Simulation summary

compound  symmetry  functional  result  experimental value
ThCr2Si2-type BaPd2As2  -  PBE0  lattice constant a 4.495 Å; lattice constant c 10.343 Å  a = 4.489, c = 10.322 Å (ThCr2Si2-type tetragonal, single crystal, 300 K, powder X-ray diffraction)
B2 TmZn  -  DFT (r2SCAN)  lattice constant a 3.489 Å  a = 3.516 Å (CsCl type, 298 K)
β-pyrochlore KOs2O6  -  hybrid DFT (HSE06)  lattice constant a 10.077 Å  a = 10.101 Å (cubic beta-pyrochlore, X-ray diffraction)
Na2ZnGe2S6  Cc  vdW-DF3-opt2  lattice constant a 7.220 Å; lattice constant b 12.355 Å; lattice constant c 11.452 Å; cell angle β 99.82 degrees  -
cesium iodate  R3m, no. 160  DFT (r2SCAN)  lattice constant a 6.629 Å; lattice constant c 8.114 Å  a = 6.605, c = 8.087 Å (296 K, diffraction)
chalcopyrite cadmium germanium phosphide  I-42d, no. 122  r2SCAN-L  lattice constant a 5.778 Å; lattice constant c 10.828 Å  a = 5.738, c = 10.765 Å (chalcopyrite, single crystal, X-ray diffraction)
tetragonal CsAuI3 perovskite  I4/mmm, no. 139  rev-vdW-DF2  lattice constant a 8.234 Å; lattice constant c 11.993 Å  a = 8.285, c = 12.085 Å (tetragonal distorted perovskite, single crystal, 298 K, single-crystal X-ray diffraction)
HoPt2  Fd-3m, no. 227  DFT (r2SCAN)  lattice constant a 7.615 Å  a = 7.591 Å (diffraction)
D022 TaPd3  -  hybrid DFT (HSE06)  lattice constant a 3.883 Å; lattice constant c 8.011 Å  a = 3.89 Å (TiAl3 type (DO22))
sodium trititanate  P21/m, no. 11  DFT (PBE)  lattice constant a 8.650 Å; lattice constant b 3.813 Å; lattice constant c 9.231 Å; cell angle β 101.67 degrees  -
antifluorite potassium oxide  -  vdW-DF3-opt2  lattice constant a 6.353 Å  a = 6.453 Å (fluorite or antifluorite)
LaV2Al20  Fd-3m, no. 227  DFT (PBEsol)  lattice constant a 14.486 Å  a = 14.623 Å (293 K, diffraction)
wurtzite CdSe  P63mc  optB86b-vdW  lattice constant a 4.338 Å; lattice constant c 7.092 Å  a = 4.309, c = 7.034 Å (hexagonal)
CuSO4·5H2O  P-1  vdW-DF2  lattice constant a 6.110 Å; lattice constant b 6.155 Å; lattice constant c 10.965 Å; cell angle α 77.91 degrees; cell angle β 82.34 degrees; cell angle γ 73.08 degrees  a = 5.968, b = 6.096, c = 10.637 Å (single crystal, 100 K, single-crystal X-ray diffraction, on the paper's own axes)
orthorhombic LuFeO3  -  vdW-DF3-opt2  lattice constant a 5.588 Å; lattice constant b 7.522 Å; lattice constant c 5.168 Å  a = 5.215, b = 5.554, c = 7.564 Å (orthorhombic perovskite, Pbnm setting, powder XRD, on the paper's own axes)
KAg2SbS4  I-42m  vdW-DF3-opt2  lattice constant a 6.860 Å; lattice constant c 8.436 Å  a = 6.886, c = 8.438 Å (crystal structure determination)